Computed values

Within PBEsol, the KHgTlTe(110) surface [No. 216] (11.3 Å thin film) (remark: doubtful: the cells may differ in a second way, such as a distortion that only some of them made, so their differences needn't come from the stated change) is found to have a calculated band gap of 1.14 eV. CuAl$_{5}$ [No. 47] was studied in MACE-MPA-0 (machine-learned potential), where its volume equals 15.5 Å³ per atom. Within PBEsol, BaSrBiCl [No. 8] is found to have a calculated band gap of 0.72 eV. the Ni$_{7}$Ge$_{2}$Si(100) surface [No. 139] (7.2 Å thin film) was studied in HSE06, where its density of states within about 0.2 eV of the Fermi level equals 0.405 states/eV per atom. In experiments on bulk Ge0.8Si0.2 (alloy, Fd-3m), the band gap is 0.86 eV (single crystal). the Ge$_{4}$Si(001) surface [No. 141] (14.0 Å slab, dangling bonds saturated with H) was studied in r2SCAN, where its calculated band gap equals 1.14 eV. As measured, undoped AgInO2 (3-layer polytype, R-3m) has a band gap of 2.1 eV (powder, diffuse reflectance). Within HSE06, Rh incorporated on the Ag sublattice in delafossite AgInO$_{2}$ [No. 166] (1/7 substitution) is found to have a calculated widest gap near the Fermi level of 0.727 eV, a calculated gap between filled and empty levels of 0.727 eV and a net spin moment of the cell of 2 μB. Within r2SCAN, LaCoRhPt$_{3}$ [No. 74] (remark: not the ground state) is found to have a mean distance from Co to its 8 nearest neighbours of 2.639 Å. Ga incorporated on the Sn sublattice in A15 Mo$_{3}$Sn [No. 223] (1/8 substitution) was studied in OFR2 (remark: doubtful: it includes the strain energy of another functional's geometry), where its substitution energy equals -0.90 eV. Hf5ZrTi2N4 [P1] was studied in HSE06, where its density of states within about 0.4 eV of the Fermi level equals 0.340 states/eV per atom. the HoB$_{12}$(001) surface [No. 225] (3.7 Å thin film) was studied in PBEsol (remark: doubtful), where its density of states within about 0.2 eV of the Fermi level equals 0.540 states/eV per atom and its spin polarisation near the Fermi level equals -36.79 %. Within r2SCAN, Cu4Hg2Si2Te3S5 [Pm] (remark: doubtful: the gap is so narrow that the bands may be inverted) is found to have a hole mass (harmonic mean over directions) of 0.416 m_e. Within PBEsol+D3(BJ), the (0001) surface of Li3As [P63/mmc] (11.7 Å film) is found to have a calculated smallest direct gap of 1.595 eV.